Calculated properties

1. GeScBiTe4 (space group I-4m2): PBEsol volume 30.6 Å³/atom
2. ScVO4 (space group Cmcm): MACE-MPA-0 (machine-learned potential) volume 13.7 Å³/atom [experimental value: ScVO4 (I41/amd): volume = 11.79 Å³/atom (296 K, diffraction)]
3. In3Ga3Al2P2As6 (space group C2): PET-OMat-S (machine-learned potential) volume 25.0 Å³/atom
4. GeScGaTe4 (space group I-4): PET-MAD-S 1.6 (machine-learned potential) volume 35.3 Å³/atom
5. GePtO4 (space group Cmmm): SevenNet-0 (machine-learned potential) volume 10.7 Å³/atom
6. In3GaNAs3 (space group P1): PBEsol volume 23.2 Å³/atom
7. Os7Ru2As6 (space group R3): r²SCAN volume 15.4 Å³/atom
8. Ta3W2Mo2 (space group Fmmm): PET-MAD-S 1.6 (machine-learned potential) volume 16.7 Å³/atom
9. FrKCl2 (space group R-3m): PBEsol+SOC volume 36.5 Å³/atom
10. K5Rb3Th2Se8 (space group P1): SevenNet-0 (machine-learned potential) volume 39.0 Å³/atom
11. BaLaFeO4 (space group I4mm): SevenNet-0 (machine-learned potential) volume 15.2 Å³/atom
12. RbPS3 (space group Immm): HSE06 volume 29.9 Å³/atom
13. Rb2TiCl4Br2 (space group I4/mmm): PBEsol volume 28.6 Å³/atom
14. LiMgBN2 (space group I-4m2): r²SCAN volume 12.6 Å³/atom
15. La2Mn2CGe2 (space group C2/m): PBEsol volume 18.0 Å³/atom
16. ReWCr10 (space group P-1): r²SCAN volume 12.1 Å³/atom
17. Sr2GeO4 (space group Fddd): rigid-ion Morse (force field) volume 16.6 Å³/atom
18. Co2NiPd2Pt5Cu6 (space group P1): PET-OMat-S (machine-learned potential) volume 13.4 Å³/atom
19. RaI4 (space group P-1): PET-MAD-S 1.6 (machine-learned potential) volume 44.5 Å³/atom
20. BaIrIn4 (space group Pmma): PET-OMat-S (machine-learned potential) volume 26.2 Å³/atom [experimental value: volume = 25.03 Å³/atom (273 K, diffraction)]
21. RuFeP4 (space group P2/m): PBEsol volume 13.3 Å³/atom
22. CoPt2Ni (space group R-3m): MACE-MPA-0 (machine-learned potential) volume 13.7 Å³/atom
23. CsRbScAgF6 (space group R3): HSE06 volume 18.2 Å³/atom
24. In3Al2N2P3 (space group R3m): r²SCAN volume 19.3 Å³/atom